Simulation summary

1. Cu2SiPAs (P4mm): PBE energy of formation 0.19 eV/atom
2. TaVO5 (P21/m), +2.25% shear deformation between [010] and [001]: SevenNet-l3i5 (machine-learned potential) energy relative to the unstrained cell 0.480 meV/atom, shear stress 0.515 GPa
3. CoPtNi2Si4 (Pm), +2% biaxial strain parallel to (001): SevenNet-l3i5 (machine-learned potential) energy relative to the unstrained cell 5.673 meV/atom, mean in-plane stress, positive in tension 3.451 GPa
4. ordered TlIn0.5Ga0.5Se2 (I-42m): GW (G0W0@PBE) theoretical smallest direct gap 1.364 eV
5. Ca3Ga2O5Cl2 (I4/mmm), +1% strain applied along the [110] axis: PBE+D3(BJ) volume 14.2 Å³/atom
6. ordered Ge0.5Si2.5N4 (Pm), -3% strain applied along the [010] axis: PBE (remark: doubtful) hole mass (harmonic mean over directions) 3.944 m_e, energy relative to the unstrained cell 15.19 meV/atom
7. In2CeAs2 (P-3m1): PET-OMat-S (machine-learned potential) (remark: without LO-TO splitting) top optical phonon 153 cm-1
8. SnCdSe2, two-dimensional structure: LDA (remark: doubtful) ionization energy 5.60 eV
9. RbCuAlN2 (P-4m2): AM05 density of states within about 0.2 eV of the Fermi level 0.563 states/eV per atom, spin polarisation near the Fermi level 22.02 %, largest spin moment on one atom 0.235 μB
10. Nb5Ni4Si4 (I4/m): PBE energy of formation -0.66 eV/atom
11. ordered CrSe0.5Te0.5 (P-3m1): PW91 volume 21.7 Å³/atom
12. SnSi5Ge6 (C2), -1% biaxial strain parallel to (010): GFN1-xTB (tight binding) volume 23.5 Å³/atom
13. CaHBr (P4/nmm), +2% biaxial strain in the (001) plane: r2SCAN+D3(BJ) lowest optical phonon at the zone centre (negative if imaginary) 89.26 cm⁻¹
14. TiNbN2 (P4/mmm), +2% uniaxial strain along [100]: r2SCAN density of states within about 0.2 eV of the Fermi level 0.457 states/eV per atom, mean Fermi velocity 7.915 10⁵ m/s, uniaxial stress, positive in tension 6.230 GPa
15. Zr3WN4 (P-6m2): PBE density of states within about 0.2 eV of the Fermi level 0.416 states/eV per atom
16. CaIrO3-type NaMgF3, input geometry: Cmc2_1, No. 36: r2SCAN+rVV10 volume 10.7 Å³/atom; vs measured: NaMgF3 (Pnma): volume = 11.18 Å³/atom (150 K, diffraction)
17. Li2PdAu (Fm-3m): rVV10 bulk modulus 69 GPa
18. Fe3GaB (Pm-3m), no spin: PBEsol volume 10.5 Å³/atom
19. GaN, two-dimensional structure: PBEsol ionization energy 5.42 eV
20. Pb2FeNbO6 (Fm-3m), spins ferromagnetic: PBEsol density of states within about 0.4 eV of the Fermi level 0.303 states/eV per atom, spin polarisation near the Fermi level -88.60 %, largest spin moment on one atom 0.908 μB; vs measured: PbFe0.5Nb0.5O3 (alloy, rhombohedral perovskite, R3): ordered moment = 2.55 μB (polycrystal, for Fe, 4.2 K, neutron diffraction)
21. In3AlO6 (R3): PBE density 6.499 g/cm³, mean distance to the nearest neighbour 2.015 Å, lattice constant a 5.388 Å, lattice constant c 14.25 Å, mean distance from the Al site to its 6 nearest neighbours 1.967 Å
22. SiC (R-3m), uniaxially strained by +1.6% along [11-20], zero transverse strain: AM05 (remark: without LO-TO splitting) top optical phonon 927 cm-1; vs measured: unstrained SiC (3-layer polytype, F-43m): highest zone-centre phonon = 795 cm⁻¹ (Raman)
23. InAlO3 (Cm), -0.8% biaxial strain parallel to (010): PET-OMAD-S (machine-learned potential) volume 11.0 Å³/atom
24. InGa2P2As (I-4m2): PBE (remark: doubtful: it includes the strain energy of another functional's geometry) energy of formation -0.31 eV/atom